[r2SCAN] KTmO2 (P63/mmc, #194): optical dielectric constant calculated with r2SCAN = 3.32
[r2SCAN] Ca3GeTe4 (R-3m, #166): mass per unit volume = 4.68 g/cm^3, E_compound − E_competing phases = 58 meV/atom, atomisation energy per atom = 3.80 eV per atom
[r2SCAN] Cu3AlTe2I2 (P-4m2, #115): magnetic moment = 0.00 μB per atom
[r²SCANh] LiTaSF4 (Imm2, #44): calculated energy band gap = 4.67 eV
[DD-RSH-CAM with spin-orbit coupling] Na3Li3As2 (Cmce, #64): calculated E_g^dir − E_g (DD-RSH-CAM) = 0.00 eV
[r²SCAN, for the best-conducting or the mean polarisation] Mg3TiO3N (P4/mmm, #123): first plasmon energy E_p (best-conducting or mean polarisation) = 1.98 eV
[DD-r²SCANH with spin-orbit coupling] FeHfTe (F-43m, #216): calculated energy band gap = 1.63 eV
[r2SCAN] LuCuAsO (P4/nmm, #129): bulk modulus = 92 GPa
[r²SCAN+rVV10] Ni3Te4 (R-3m, #166): mass per unit volume = 7.79 g/cm^3, E_compound − E_competing phases = 43 meV/atom, atomisation energy per atom = 3.72 eV per atom, density of states at the Fermi level = 0.48 per eV per atom
[Boltzmann equation in r²SCAN] GdYAl2O6 (Pmn21, #31), temperature: 300 (remark: without scattering by spins): average lattice thermal conductivity at 300 K from the Boltzmann transport equation with r2SCAN = 8.79 W/m-K, r2SCAN phonon thermal conductivity κ_ph in the direction of poorest heat conduction at 300 K = 7.60 W/m-K, ratio of κ_L in the most conductive direction to that in the least conductive at 300 K (Boltzmann transport, r²SCAN) = 1.24
[r2SCAN] YSc2N (P63/mmc, #194): G = 45 GPa, Young modulus = 113 GPa
[r²SCAN+rVV10] Sn2TeSe (P21/m): G = 18 GPa, Young modulus = 44 GPa
[r2SCAN] Sn4Sb3 (R-3m, #166): root-mean-square band velocity at E_F = 10.69 10⁵ m/s, ħω_p,a = 6.16 eV, b-axis plasma frequency = 6.16 eV, Drude plasma frequency for E ∥ c = 4.21 eV
[r2SCAN] molybdenum monoboride (Pnma, #62): formation enthalpy = -0.49 eV per atom; vs measured: MoB (phase not stated): formation enthalpy -21 kcal/mol (298 K)
[r²SCAN+rVV10] zinc germanium dinitride (I-42d, #122): atomic volume = 11.2 A^3/atom; vs measured: ZnGeN2 (Pna21): volume 11.40 Å³/atom (diffraction)
[HSE06] CoSc(BO3)2 (R-3, #148), temperature: 300: maximum directional lattice thermal conductivity κ_lat at T = 300 K (BTE with HSE06 force constants) = 29.70 W/m-K, mean lattice contribution to the thermal conductivity at 300 K with all elements monoisotopic (Boltzmann equation, HSE06) = 26.96 W/m-K, relative contribution of four-phonon processes to the scattering of heat-carrying modes at 300 K, from the Boltzmann transport equation with HSE06 = 2.6 %, phonon MFP at 50% of cumulative κ_L at 300 K from the HSE06 Boltzmann transport equation = 59.3 nm, a-axis lattice thermal conductivity at 300 K (BTE, HSE06) = 29.70 W/m-K, HSE06-BTE κ_l ∥ b at 300 K = 29.70 W/m-K